Simulation summary

With hybrid DFT (HSE06), we obtain for graphitic ZnO a calculated electronic band gap of 2.7 eV. In the lab, ZnO (phase not stated) shows a band gap of 3.37 eV (intrinsic ZnO).
Calculations on Sr₅N₂Se₂ in #12 (-1.5% equibiaxial strain in (001)) with DFT-PBEsol yield a hole effective mass mh* harmonically averaged over directions of 1.506 m₀, a strain energy per atom of 3.694 meV per atom and a mean in-plane stress σ∥ (positive = tensile) of -1.515 GPa.
Calculations on CuMn₃Ag₂ in #6 with PET-OMat-S (machine-learned potential) (remark: doubtful) yield a K0 of 87 GPa.
Calculations on Ni₈GaGe₂ in #71 with PET-OMat-S (machine-learned potential) yield a lowest zone-center optical phonon frequency (negative if imaginary) of 87.07 1/cm.
Calculations on Sc₂VAsO₈ in #38 (+2.25% equibiaxial strain in (001)) with RS-DDH yield an absorption edge at α = 10 μm⁻¹ of 6.133 eV, a power reflection coefficient at 589 nm of 9.406 %, a real part of the complex refractive index at 589 nm of 1.885, an extinction coefficient k at 589 nm of 0.000, a real part of the complex refractive index at 193 nm of 2.678 and an extinction coefficient k at 193 nm of 0.493.
Calculations on okayamalite (Ca₂B₂SiO₇) (-2% [100] uniaxial strain) with evGW@r2SCAN yield a calculated Eg (direct) of 9.573 eV.
Calculations on antifluorite Mg2Ge in Fm-3m with DFT (r2SCAN) yield a formation energy per atom of -0.4 eV per atom. Measurements on Mg2Ge (Fm-3m) find a formation enthalpy of -103 kJ/mol (least negative of the published measurements).
With DFT (r2SCAN), we obtain for SrCaIn₂Al₂Te₈ in #89 a formation energy per atom of -0.9 eV per atom.
Calculations on ZrTiO4 in I41md (at 6 GPa) with DFT-PBEsol yield a hole effective mass mh* harmonically averaged over directions of 1.974 m₀.
With DFT (r2SCAN), we obtain for rock-salt ScP in Fm-3m a V/N of 19 Å3/atom. In experiments on it, the volume is 18.74 Å³/atom (diffraction).
With DFT (LDA), we obtain for TaNbCo₄Al₂ in #123 a N(E) within ~0.2 eV of EF of 0.850 states/eV per atom, a near-EF spin polarization of -1.92 % and a maximum local spin moment of 0.740 μ_B.
With DFT-PBEsol, we obtain for CaAgSn₂ in #129 (keeping the CaAgBi₂ lattice) a N(E) within ~0.2 eV of EF of 0.524 states/eV per atom.